Computed values

Formula & Symmetry & System & Method & Result & observed \\
\hline
zinc-blende ZnS & F-43m & +2.4% biaxial strain in the (001) plane, other dimensions held & PBE & electron effective mass m* 0.17 m0 & unstrained ZnS (cubic, F-43m): electron mass = 0.34 m_e \\
ZrWN$_2$ & R$\bar{3}$m, No. 166 & - & PBEsol & atomic volume 10.9 Å^3/atom & - \\
VWCN & P3m1 & - & SevenNet-l3i5 (machine-learned potential) & atomic volume 9.7 Å^3/atom & - \\
ScAg4 & I4/m & - & PBEsol & atomic volume 17.2 Å^3/atom & volume = 17.58 Å³/atom (diffraction) \\